{"compound": "Rb3KCe2Se6", "space_group": "C2/m", "method": "r²SCAN", "non-SOC r2SCAN band gap [eV]": 0.85}
{"compound": "hexagonal potassium germanium fluoride", "space_group": "P63mc, No. 186", "method": "r²SCAN", "non-SOC r2SCAN band gap [eV]": 7.33}
{"compound": "Rb2AgAsCl6", "space_group": "Fm-3m", "method": "r²SCAN", "non-SOC r2SCAN band gap [eV]": 1.37}
{"compound": "monoclinic Ba(N3)Cl", "space_group": "P21/m, No. 11", "method": "r²SCAN", "non-SOC r2SCAN band gap [eV]": 4.53}
{"compound": "triclinic CaHg2Cl6", "space_group": "P-1, No. 2", "method": "r²SCAN", "non-SOC r2SCAN band gap [eV]": 3.14}
{"compound": "monoclinic digallium pentatelluride", "space_group": "C2/m, No. 12", "method": "r²SCAN", "non-SOC r2SCAN band gap [eV]": 0.55, "measured": "Ga2Te5 (I4/m): smallest direct gap = 1.36 eV (film, optical absorption corrected for scattering)"}
{"compound": "hexagonal Mg3TcH7", "space_group": "P63/mmc, No. 194", "method": "r²SCAN", "non-SOC r2SCAN band gap [eV]": 2.99}
{"compound": "BiSbTeO6", "space_group": "P-31c", "method": "r²SCAN", "non-SOC r2SCAN band gap [eV]": 1.73}
{"compound": "monoclinic C2H6ClN3OS", "space_group": "P21/c, No. 14", "method": "r²SCAN", "non-SOC r2SCAN band gap [eV]": 3.90}
{"compound": "monoclinic Sr3BrCl5", "space_group": "C2/m, No. 12", "method": "r²SCAN", "non-SOC r2SCAN band gap [eV]": 5.68}
{"compound": "monoclinic TlTaOI4", "space_group": "C2, No. 5", "method": "r²SCAN", "non-SOC r2SCAN band gap [eV]": 0.96}
{"compound": "TlTaTeO6", "space_group": "P312", "method": "r²SCAN", "non-SOC r2SCAN band gap [eV]": 1.73}